First-principles data

crystal & symmetry & case & theory & result & observed \\
\hline
mitscherlichite (K$_{2}$CuCl$_{4}$·2H$_{2}$O) & - & - & r2SCAN+rVV10 & formation energy -1.40 eV/atom & formation enthalpy -1707.1 kJ/mol for K2CuCl4(H2O)2 \\
theta-dinickel silicide & #194 & - & PBEsol+DMFT at 600 K with a fixed double counting, paramagnetic & energy gap from paramagnetic DMFT 0.0 eV; m*/m$_{DFT}$ from DMFT 1.31; electronic specific heat coefficient γ per formula unit from dynamical mean-field theory 5.0 mJ/(mol K²); highest DMFT-calculated instantaneous local moment along the quantization axis 0.99 μ_B; max. long-lived local moment m$_{z}$ (DMFT, PM phase) 0.10 μ_B & Ni2Si (Pnma): band gap 0 eV (metallic, no gap) \\
Co$_{4}$CuTi$_{3}$ & #166 & - & PBEsol & bulk modulus B$_{0}$ 205 GPa & - \\
NOTi$_{3}$ & #12 & (10-1) facet & r2SCAN & work function φ 3.14 eV & - \\
Ba$_{3}$O$_{15}$Ta$_{5}$ & #127 & - & r2SCAN & bulk modulus B$_{0}$ 188 GPa & - \\
ZnGaAlS4 & I-4 & (103) surface & r2SCAN & surface energy per unit area 0.71 J/m² & - \\
CaMg2As2 & P-3m1 & - & HSE06 & theoretical minimum direct band gap 2.42 eV & - \\
AlCdInS$_{4}$ & #82 & - & r2SCAN & ρ 3.75 g/cc; energy above the lowest-energy combination of other phases 23 meV per atom; cohesive energy 3.66 eV/atom & - \\
fluorite-type In$_{2}$Pt & - & - & the RPA on a second structure type (on r2SCAN's orbitals) & RPA relative energy of the rutile structure 219 meV per atom; absolute RPA energy difference from the rutile structure 219 meV per atom & - \\
Al$_{16}$Pd$_{7}$Ti$_{6}$ & #225 & - & r2SCAN & magnetization M 0.00 Bohr magnetons per atom & - \\
AlMg$_{2}$Sm$_{3}$ & #164 & (10-10) facet & r2SCAN & surface energy per unit area 1.14 J/m² & - \\
Li$_{2}$S$_{3}$Sn & #15 & - & a photovoltaic cell's simulation (drift-diffusion, with HSE06's gap and AMSET on r2SCAN's bands) & PCE under a 520 nm laser 2.25 %; fill factor under 520 nm laser illumination 57 %; short-circuit current density J$_{sc}$ normalized to laser irradiance at 520 nm 26 mA/W; open-circuit voltage under 520 nm laser illumination 1.55 V & - \\
AlO$_{6}$Sc$_{3}$ & #148 & (21-34) facet & PBEsol & ionization energy 5.43 eV & - \\
CoPt$_{4}$ & #139 & - & r2SCAN & shear modulus μ 84 GPa; elastic modulus 226 GPa & - \\
CaWO$_{4}$ (calcium tungstate) & #13 & - & r2SCAN & shear modulus μ 36 GPa; elastic modulus 95 GPa & CaWO4 (I41/a): Young's modulus 96 GPa; CaWO4 (scheelite, I41/a): shear modulus 37.4 GPa (single crystal, 298 K, isotropic average) \\
antiperovskite Mn$_{3}$NZn & #221 & - & r2SCAN & formation energy -0.38 eV/atom & - \\
InMn$_{12}$Sn$_{11}$Tm$_{2}$ & #187 & (10-10) facet & r2SCAN & surface energy per unit area 0.92 J/m² & - \\
Li2MnV3O8 & R3 & - & HSE06 & theoretical minimum direct band gap 2.80 eV; ρ 4.02 g/cc; energy above the lowest-energy combination of other phases 39 meV per atom & - \\
Pt$_{2}$Y & #74 & - & r2SCAN & ρ 13.25 g/cc; cohesive energy 6.25 eV/atom; N(E$_{F}$) 0.49 per eV per atom & - \\
AsPO4 & Pnma & (100) surface & r2SCAN+rVV10 & ionization energy 9.13 eV & - \\
Cd2Zn2TeSe3 & C2 & - & r2SCAN+rVV10 & ρ 5.61 g/cc; energy above the lowest-energy combination of other phases 25 meV per atom; cohesive energy 2.77 eV/atom & - \\
AsO$_{2}$Tl & #9 & - & r2SCAN & shear modulus μ 7 GPa; elastic modulus 17 GPa & - \\
γ′-Ni3Al & Pm-3m & - & r2SCAN & largest atom-resolved magnetic moment 0.36 μ_B; μ$_{0M}$ 0.24 T; Fermi-level spin polarization magnitude 60 %; lowest energy among non-FM spin configurations, referenced to FM 27 meV per magnetic atom & ordered moment 0.075 μB (cubic Cu3Au type (L1_2), for Ni, magnetisation), saturation moment per atom 0.0563 μB (magnetization measurement) \\
monoclinic BiKP2S6 & P21, monoclinic & - & HSE06 & theoretical bandgap energy 3.06 eV & optical gap 2.3 eV (give or take 0.1, at room temperature, by diffuse reflectance, on a powder) \\
CaZrO$_{3}$ (calcium zirconate) & #161 & - & r2SCAN0 & magnetization M 0.00 Bohr magnetons per atom & - \\
D022-MgAl3 & I4/mmm & - & r2SCAN & average volume per atom 17.3 Å3/atom & - \\
Ni$_{2}$S$_{2}$Tl & #139 & - & r2SCAN & formation energy -0.39 eV/atom & - \\
LaO$_{9}$Sb$_{5}$ & #8 & - & G0W0 with spin-orbit coupling & theoretical bandgap energy 3.57 eV & - \\
NaORb & #129 & - & r2SCAN & ρ 3.88 g/cc; energy above the lowest-energy combination of other phases -6 meV per atom; cohesive energy 2.77 eV/atom & - \\
t-CPPD (Ca$_{2}$P$_{2}$O$_{7}$·2H$_{2}$O) & - & - & HSE06 & theoretical minimum direct band gap 7.24 eV & - \\
TlCu3S2 & C2/m & - & r2SCAN & shear modulus μ 17 GPa; elastic modulus 47 GPa & - \\
YZr4N4 & I4/m & - & r2SCAN & average volume per atom 14.0 Å3/atom & - \\